tetragonal MoLi4O4 [No. 87] by DFT (PBEsol) → crystal density 3.382 g/cm³, mean nearest-neighbor separation 1.910 Å, unit-cell edge length a 7.623 Å, lattice parameter c 3.172 Å, mean distance between the molybdenum site and the 4 closest atoms 1.912 Å
orthorhombic ordered Ta0.5Nb0.5Bi [No. 44] by DFT (PBEsol) → crystal density 12.85 g/cm³, mean nearest-neighbor separation 2.850 Å, unit-cell edge length a 3.774 Å, unit-cell parameter b 3.833 Å, lattice parameter c 12.36 Å, mean distance between the bismuth site and the 6 closest atoms 2.856 Å
cubic AlAgZn2 [No. 216] by DFT (PBE) → crystal density 6.743 g/cm³, mean nearest-neighbor separation 2.769 Å, unit-cell edge length a 6.396 Å, mean distance between the zinc site and the 8 closest atoms 2.769 Å
tetragonal GaLaCaO4 [No. 107] by DFT (PBE) → crystal density 5.682 g/cm³, mean nearest-neighbor separation 2.089 Å, unit-cell edge length a 3.837 Å, lattice parameter c 12.41 Å, mean distance between the gallium site and the 6 closest atoms 1.996 Å
tetragonal Co6FeMn [No. 123] by DFT (PBE) (remark: doubtful) → crystal density 8.672 g/cm³, lattice parameter c 7.089 Å
Mg3CdZn4S8 [Pm] by DFT (PBE) → crystal density 3.321 g/cm³, mean nearest-neighbor separation 2.395 Å, unit-cell edge length a 6.856 Å, unit-cell parameter b 3.959 Å, lattice parameter c 12.96 Å, β (conventional cell) 90.22 degrees
rhombohedral In7N4P3 [No. 160] by DFT (PBEsol) → crystal density 5.845 g/cm³, mean nearest-neighbor separation 2.272 Å, unit-cell edge length a 3.769 Å, lattice parameter c 65.98 Å, first-shell ⟨d⟩ at the In site 2.310 Å
ScAlN2 [R-3m], R-3m order with 12% unlike pairs by r2SCAN meta-GGA → crystal density 4.213 g/cm³, mean nearest-neighbor separation 2.135 Å, unit-cell edge length a 3.028 Å, lattice parameter c 59.52 Å
L12 AuCu3 [Pm-3m] by DFT (PBE) → crystal density 11.90 g/cm³, mean nearest-neighbor separation 2.674 Å, unit-cell edge length a 3.782 Å, mean distance between the gold site and the 12 closest atoms 2.674 Å [experiment: a = 3.74 Å (diffraction)]
tetragonal ZnNaAs [No. 129] by DFT (PBEsol) → crystal density 4.529 g/cm³, mean nearest-neighbor separation 2.726 Å, unit-cell edge length a 4.120 Å, lattice parameter c 7.052 Å, mean distance between the arsenic site and the 4 closest atoms 2.569 Å [experiment: a = 4.176 Å]
monoclinic CuNa2Si2O6 [No. 14] by DFT (PBE) → crystal density 2.928 g/cm³, mean nearest-neighbor separation 1.779 Å, unit-cell edge length a 5.781 Å, unit-cell parameter b 9.907 Å, lattice parameter c 5.423 Å, β (conventional cell) 107.1 degrees
NaLiSe [P4/nmm] by DFT (PBEsol) → crystal density 2.781 g/cm³, mean nearest-neighbor separation 2.730 Å, unit-cell edge length a 4.512 Å, lattice parameter c 6.390 Å, mean distance between the lithium site and the 4 closest atoms 2.651 Å
tetragonal NbAs [No. 109] by r2SCAN meta-GGA → crystal density 7.921 g/cm³, mean nearest-neighbor separation 2.624 Å, unit-cell edge length a 3.457 Å, lattice parameter c 11.78 Å, mean distance between the arsenic site and the 6 closest atoms 2.628 Å [experiment: density = 7.93 g/cm³ (tetragonal), a = 3.452, c = 11.673 Å (tetragonal NbAs-type, 300 K, powder XRD)]
6H-CdI2 [No. 156] by rVV10 → crystal density 5.549 g/cm³, mean nearest-neighbor separation 3.043 Å, unit-cell edge length a 4.311 Å, lattice parameter c 20.42 Å, shortest distance between cadmium and a neighbouring atom 3.042 Å [experiment: CdI2 (α): density = 5.67 g/cm³]
cubic ordered AlSb0.75P0.25 [No. 215], -3% biaxial strain in the (001) plane by DFT (PBEsol) → crystal density 4.024 g/cm³, mean nearest-neighbor separation 2.492 Å, minimum first-shell distance around Al 2.413 Å, largest Al–ligand distance in the first coordination shell 2.626 Å, ε_zz (z normal to the (001) plane) 2.943 %
monoclinic ordered BaSn0.5Ge0.5F6 [No. 12] by DFT (PBEsol) → crystal density 4.988 g/cm³, mean nearest-neighbor separation 2.006 Å, unit-cell edge length a 6.456 Å, unit-cell parameter b 7.435 Å, lattice parameter c 9.856 Å, β (conventional cell) 102.4 degrees